* chalcopyrite cadmium tin arsenide: PBEsol lowest optical phonon at the zone centre (negative if imaginary) 40.03 cm⁻¹, mean lattice thermal conductivity at 300 K 7.917 W/(m K), lattice thermal conductivity across the c axis at 300 K 7.905 W/(m K), lattice thermal conductivity along the c axis at 300 K 7.940 W/(m K), mean lattice thermal conductivity at 300 K with a single isotope of each element 8.063 W/(m K); vs lab value: thermal conductivity = 4 W/(m K) (298 K), thermal conductivity = 4 W/(m K) (chalcopyrite, 300 K)
* HZO [Cmmm, #65], under biaxial strain of +1% in the (100) plane: r2SCAN lowest optical phonon at the zone centre (negative if imaginary) 109.2 cm⁻¹, mean lattice thermal conductivity at 300 K 16.34 W/(m K), mean lattice thermal conductivity at 300 K with a single isotope of each element 16.49 W/(m K)
* Mn3Si2Al [Cmmm, #65], same cell size and shape as Mn3Ga2Al: PET-OMat-S (machine-learned potential) lowest optical phonon at the zone centre (negative if imaginary) 177.4 cm⁻¹
* PbIn2ZnCl6 [R3, #146]: PBEsol lowest optical phonon at the zone centre (negative if imaginary) 35.52 cm⁻¹, mean electronic relative permittivity 4.679, long-wavelength refractive index (mean over directions) 2.163
* YScO2 [R-3m, #166]: PBEsol lowest optical phonon at the zone centre (negative if imaginary) 91.10 cm⁻¹
* Zr5C [R-3m, #166]: PBEsol lowest optical phonon at the zone centre (negative if imaginary) 38.37 cm⁻¹
* AlPdTi [P-62m, #189]: PBEsol lowest optical phonon at the zone centre (negative if imaginary) 105.4 cm⁻¹, resistivity from phonons at 300 K (in the basal plane) 292.0 μΩ cm, resistivity from phonons at 300 K (along c) 33.76 μΩ cm, electron-phonon coupling constant λ 0.341, electrons' mean free path at 300 K 2.665 nm
* In2La4CaSrN2 [I4/mmm, #139], +3.6% uniaxial strain parallel to [110]: PBEsol lowest optical phonon at the zone centre (negative if imaginary) -66.13 cm⁻¹
* GaB3As2BiSb [Cm, #8]: r2SCAN lowest optical phonon at the zone centre (negative if imaginary) 54.36 cm⁻¹
* MoHfS3Te [P3m1, #156]: rVV10 lowest optical phonon at the zone centre (negative if imaginary) 20.44 cm⁻¹
* AlFeCo2 [Fm-3m, #225], (001) biaxial strain, ε_∥ = -3%, ε_⊥ = 0: PBEsol lowest optical phonon at the zone centre (negative if imaginary) 272.2 cm⁻¹
* GaRhIrTi [F-43m, #216]: PBEsol lowest optical phonon at the zone centre (negative if imaginary) 121.9 cm⁻¹
* Ca3BAsO3 [P63/mmc, #194]: r2SCAN lowest optical phonon at the zone centre (negative if imaginary) 84.28 cm⁻¹, mean lattice thermal conductivity at 300 K 3.294 W/(m K), lattice thermal conductivity across the c axis at 300 K 3.199 W/(m K), lattice thermal conductivity along the c axis at 300 K 3.484 W/(m K), mean lattice thermal conductivity at 300 K with a single isotope of each element 3.331 W/(m K)
* In3AuBa [I4mm, #107]: r2SCAN lowest optical phonon at the zone centre (negative if imaginary) 44.61 cm⁻¹
* gamma-tellurium dioxide [P212121, #19], +4.5% [010]/[001] shear strain: N12 lowest optical phonon at the zone centre (negative if imaginary) 57.21 cm⁻¹, mean electronic relative permittivity 4.719, long-wavelength refractive index (mean over directions) 2.172; vs lab value: unstrained TeO2 (alpha, tetragonal paratellurite, P41212): electronic permittivity = 5.38 (single crystal, along c, 300 K, FT-IR reflectance); unstrained TeO2 (phase not stated): refractive index = 2.35 (visible)
* TiZrTa2Si2 [I4mm]: HSE06 lowest optical phonon at the zone centre (negative if imaginary) 134.8 cm⁻¹